First-principles data

## FeRhAl2 (P4/mmm)
mBEEF results
volume: 12 Å³/atom

## tantalum(V) oxide (Cmmm, #65), (001) plane strained biaxially by +1%
r2SCAN meta-GGA results
volume: 14 Å³/atom
experimental value: unstrained Ta2O5 (Pmmm): volume = 12.73 Å³/atom (diffraction)

## ordered CdS0.6Se0.4 (I-4m2, #119)
PET-OMat-S (machine-learned potential) results
volume: 28 Å³/atom

## Na6OTe2 (P-3m1, #164)
r2SCAN meta-GGA results
volume: 23 Å³/atom

## La2Co2PbSi (P4mm, #99)
HSE06 hybrid DFT results
volume: 24 Å³/atom

## NiSn2 (I4/mcm, #140)
r2SCAN meta-GGA results
volume: 19 Å³/atom

## RbVCl6 (R-3)
AM05 results
volume: 30 Å³/atom

## L12 Fe3Ge
BLYP results
volume: 13 Å³/atom
experimental value: Fe3Ge (P63/mmc): volume = 12.21 Å³/atom (diffraction)

## ordered Sn0.25Ge0.125Si0.625 (P-42m, #111), ε_[110] = +4.5%, uniaxial
PET-MAD-S 1.6 (machine-learned potential) results
volume: 24 Å³/atom

## NbWAl (Fmm2, #42)
r²SCAN+SOC results
volume: 16 Å³/atom

## LaCoNiB2 (I-4m2, #119)
r²SCAN+rVV10 results
volume: 13 Å³/atom

## Ca3AtI5 (R3, #146)
PET-MAD-S 1.6+D3(BJ) (machine-learned potential) results
volume: 41 Å³/atom

## In3Al2P3Sb2 (R3m, #160)
HSE06 hybrid DFT results
volume: 27 Å³/atom

## Ti6TaMoGe4 (C2/m, #12)
r2SCAN meta-GGA results
volume: 16 Å³/atom

## Sc2MnAuC (P4/mmm, #123), at a pressure of 4 GPa
MS-PBEl results
remark: not the ground state
volume: 16 Å³/atom

## galena (lead sulphide)
PET-OMAD-S (machine-learned potential) results
volume: 26 Å³/atom
experimental value: volume = 25.91 Å³/atom (150 K, diffraction)

## B19 TiAu (Pmma), -2% biaxial strain in the (100) plane
EAM (force field) results
volume: 18 Å³/atom
experimental value: unstrained TiAu (Pm-3m): volume = 17.23 Å³/atom (diffraction)

## Hf2ZrTiO8 (Cmm2, #35), (001) plane strained biaxially by -2.4%
HSE06 hybrid DFT results
volume: 12 Å³/atom

## CaYCuZn (F-43m, #216)
PBEsol+SOC results
volume: 21 Å³/atom

## Bi3SbTe6 (Pm, #6)
rVV10 results
volume: 36 Å³/atom

## Mg2CdIr9 (Imm2, #44)
r2SCAN meta-GGA results
volume: 15 Å³/atom

## RbKCa2As2 (P4mm, #99)
PET-OMat-S (machine-learned potential) results
volume: 35 Å³/atom

## ordered GaTe0.75Se0.25 (P3m1, #156), at a pressure of 6 GPa
rVV10 results
volume: 26 Å³/atom

## CSi3 (P3m1, #156)
r2SCAN meta-GGA results
volume: 15 Å³/atom

## NaCaLaF6 (P3, #143), (0001) plane strained biaxially by -3%
DFT (PBEsol) results
volume: 13 Å³/atom

## GeSn6C (P3m1)
HSE03 results
volume: 29 Å³/atom

## ordered Mg0.8Zn0.2Se (R-3m, #166)
MACE-MPA-0 (machine-learned potential) results
volume: 21 Å³/atom

## NaLiTe (F-43m, #216)
DFT (PBEsol) results
volume: 27 Å³/atom
experimental value: NaLiTe (Pnma): volume = 25.07 Å³/atom (diffraction)

## Rb2NaGaI4 (P2/m, #10), at a pressure of 4 GPa
DFT (PBEsol) results
volume: 34 Å³/atom

## KBiSe2 (R3m, #160), at a pressure of 3 GPa
DFT (PBEsol) results
volume: 28 Å³/atom
experimental value: KBiSe2 (R-3m) at ambient pressure: volume = 30.22 Å³/atom (298 K, diffraction)

## Ta2Ru (P-3m1, #164)
r2SCAN meta-GGA results
volume: 16 Å³/atom

## antimonyl bromide (P4/nmm, #129)
r2SCAN meta-GGA results
volume: 21 Å³/atom